DFT results

Within AM05, BaAl2O4 (space group Ama2) (+1% biaxial strain in the (001) plane) is found to have a volume of 15.1 Å³ per atom. Measurements on unstrained BaAl2O4 (P6322) find a volume of 14.82 Å³/atom (diffraction).

BaSrCa2O4 (space group #123) was studied in SevenNet-0 (machine-learned potential), where its volume equals 17.4 Å³ per atom.

Within DFT (r2SCAN), Fr2MnCdBrCl5 (space group #8) is found to have a volume of 31.6 Å³ per atom.

CaGd2InS (space group #123) was studied in BLYP+U (remark: not the ground state), where its volume equals 30.5 Å³ per atom.

Within PET-MAD-S 1.6 (machine-learned potential), ordered Mg0.5Zn0.5O (space group #65) (at 3 GPa) is found to have a volume of 12.0 Å³ per atom.

SrPdPt2O6 (space group #65) (biaxially strained by +1.5% in the (100) plane) was studied in hybrid DFT (HSE06), where its volume equals 12.4 Å³ per atom.

Within DFT (PBEsol), CsMgAgTe2 (space group #67) is found to have a volume of 34.7 Å³ per atom.

Within HISS, HfPd2Ni (space group I4/mmm) is found to have a volume of 14.9 Å³ per atom.

Within PET-OMat-S (machine-learned potential), Sc3In3Al2N8 (space group P2/m) is found to have a volume of 11.4 Å³ per atom.

Within hybrid DFT (HSE06), HfMn3CuZn (space group #160) is found to have a volume of 13.0 Å³ per atom.

Within hybrid DFT (HSE06), C40 VSi2 (space group #181) is found to have a volume of 12.4 Å³ per atom. Experimentally, it has a volume of 12.82 Å³/atom (diffraction).

Within hybrid DFT (HSE06), SrMgZn2Ge2 (space group #164) is found to have a volume of 21.1 Å³ per atom.